First-principles data

DFT-LDA run on CdMgSSe [P1] finished: volume = 23.9 Å^3/atom
HSE run on GeNbTa [Fmmm], -2% uniaxial deformation along [001] finished: volume = 16.6 Å^3/atom
PET-MAD-S 1.6 (machine-learned potential) run on GaInNa₂Se₄ [I-42m] finished: formation energy from the elements = -0.97 eV/atom
r2SCAN+D3(BJ) run on HfPtSSe3 [P3m1], +3% biaxial strain in the (0001) plane finished: calculated electronic band gap = 0.53 eV
HSE run on Y2Se3 [P-3m1] finished: calculated smallest direct gap = 2.295 eV
HSE run on FeNiPt [I4mm] (remark: doubtful: it relaxed to a cell whose proportions differ from the given one's by over 8%) finished: calculated electronic band gap = 0.00 eV
GGA-PBEsol run on Heusler Co₂FeGa, -0.75% uniaxial deformation along [111] finished: volume = 11.1 Å^3/atom; vs measured: unstrained Co2FeGa (Fm-3m): volume 11.80 Å³/atom (diffraction)
DFT-LDA run on quaternary Heusler CoFeSiV finished: D(E) averaged from about 0.2 eV below to about 0.2 eV above EF = 0.672 states/eV per atom, mean Fermi velocity ⟨vF⟩ = 1.821 10⁵ m/s, spin polarization near the Fermi level = 72.55 %, largest local spin magnetic moment μ_spin = 0.974 μ_B
r2SCAN+rVV10 run on Co₃Fe₆Ge₂Si [C2/m] finished: calculated electronic band gap = 0.00 eV
r²SCAN run on thallous nitrate [R3m] (remark: doubtful: it relaxed to a cell whose proportions differ from the given one's by over 8%) finished: volume = 16.3 Å^3/atom; vs measured: TlNO3 (Pnma): volume 15.61 Å³/atom (300 K, diffraction)
GGA-PBEsol run on AgAu₅ [Cmmm], +1% [010] uniaxial strain, lateral dimensions fixed (remark: without LO-TO splitting) finished: ω_max(Γ) = 154 cm-1
Stillinger-Weber (force field) run on CdS₂Zn [Pmn2₁] finished: lowest optical phonon frequency at Γ (imaginary shown as negative) = 92.25 cm-1